| Crystal | Space group | measured | Method | Remark | Result |
|---|---|---|---|---|---|
| WO2 | Pbcn | - | r2SCAN | - | calculated bandgap 0.00 eV |
| tetragonal Ir3 Ru2 | I4/mmm | - | PET-OMat-S (machine-learned potential) | - | mean atomic volume 14.2 Å3/atom |
| rhombohedral Cd1 In1 Sb1 Te1 | R3m | - | LDA | - | modulus of rigidity (Hill average) 18.80 GPa; aggregate Young's modulus Y (VRH) 50.03 GPa; second-order elastic constant C11 77.65 GPa; second-order elastic constant C12 36.20 GPa; second-order elastic constant C13 32.59 GPa; second-order elastic constant C33 85.58 GPa |
| monoclinic C1 K2 O3 | P2_1/m | - | PBEsol | - | effective mass of electrons 0.61 m_e |
| orthorhombic Cr3 Ir13 | Amm2 | - | PBEsol | doubtful | unit-cell edge length a 7.575 Å; b lattice parameter 7.565 Å; unit-cell parameter c 7.591 Å; density ρ 20.27 g/cm³; mean nearest-neighbour distance 2.625 Å |
| rhombohedral Ag2 Hf1 O6 Se1 | R3 | - | r2SCAN | - | optical transition energy (median) 7.148 eV |
| Nb2V2CN3 | Cmmm | - | MACE-MPA-0 (machine-learned potential) | - | mean atomic volume 10.0 Å3/atom |
| rutile NiF2 | P4_2/mnm | volume = 11.11 Å³/atom (diffraction) | r2SCAN | - | mean atomic volume 11.0 Å3/atom |